First-principles data

With SevenNet-0 (machine-learned potential), we obtain for ordered Pb2SnS2Te0.5Se0.5 in Amm2 a volume per atom of 29.4 Å3/atom.
With DFT (LDA), we obtain for MnPSe3 in C2/m (on the lattice of MnPTe3) a largest local magnetic moment (spin contribution) of 2.764 Bohr magnetons. In the lab, unstrained MnPSe3 (R-3) shows an ordered moment of 3.6 μB (for Mn, 1.5 K, neutron powder diffraction).
With DFT-PBE, we obtain for gamma-silicon nitride in Fd-3m a relative energy vs. the P31c polymorph of 109.8 meV/atom.
Calculations on Hf2Zr3Se10 in C2/m (+1.5% uniaxial strain along [010]) with PET-OMAD-S (machine-learned potential) yield an elastic strain energy of 1.974 meV/atom and a uniaxial stress σ (positive in tension) of 2.029 GPa.
With DFT-PBE, we obtain for Li4Tl3GaSe8 in R3m a crystal density of 5.144 g/cm3, a ⟨dNN⟩ of 2.510 Å, an a-axis lattice constant of 8.478 Å, a c-axis length of 20.88 Å and an average distance from the Tl site to its 4 nearest neighbors of 2.746 Å.
Calculations on dhcp gold (+0.75% uniaxial strain along [0001]) with DFT-PBEsol yield an a-axis lattice constant of 2.880 Å, a c-axis length of 9.646 Å, a crystal density of 18.88 g/cm3, a ⟨dNN⟩ of 2.880 Å, a d_min(Au–first shell) of 2.880 Å and a longest Au bond length in the first coordination shell of 2.929 Å. In the lab, unstrained Au (Fm-3m) shows a density of 19.3 g/cm³ (pure).
With PET-OMat-S (machine-learned potential), we obtain for RuNbO4 in Cmmm a compression modulus of 215 GPa.
With DFT-PBE, we obtain for ordered In0.75Al0.25Sb in Pm (-1% uniaxial strain along [100]) a volume per atom of 34.7 Å3/atom.
With DFT-PBEsol, we obtain for Ge2Sc2Te5 in P-3m1 a theoretical direct gap Eg,dir of 0.777 eV.
With DFT-PBEsol, we obtain for Rb2WCl6 in Fm-3m a volume per atom of 26.5 Å3/atom. Measurements on Rb2WCl6 (Fm-3m) find a volume of 27.42 Å³/atom (293 K, diffraction).
Calculations on TmCd in Pm-3m (on the lattice of TmZn) with DFT (LDA) yield a magnetic moment of 0.61 μB/atom.
Calculations on ordered Hf0.5Ti0.5WO4 in Cmmm (-0.5% uniaxial strain along [001]) with SevenNet-l3i5 (machine-learned potential) (remark: doubtful: it relaxed to a cell whose proportions differ from the given one's by over 8%) yield a volume per atom of 12.0 Å3/atom.
Calculations on YAlB2N4 in Pm with PET-OMat-S (machine-learned potential) (remark: doubtful: the cell is unstable against strain in DFT) yield a compression modulus of 165 GPa.
Calculations on ZrTi2N3 in P2/m (+1.2% uniaxial strain along [010]) with DFT-PBEsol yield a volume per atom of 10.3 Å3/atom.
With DFT-PBEsol, we obtain for ordered GeSe0.375Te0.625 in Cm (+3% biaxial strain in the (001) plane) a volume per atom of 25.3 Å3/atom.
With DFT (LDA), we obtain for vacancy-ordered double perovskite cesium hexaiodoplatinate (+0.8% biaxial strain in the (111) plane) a theoretical band gap of 0.00 eV. In experiments on unstrained Cs2PtI6 (Fm-3m), the optical gap is 1.3 eV (powder, UV-vis-NIR with integrating sphere).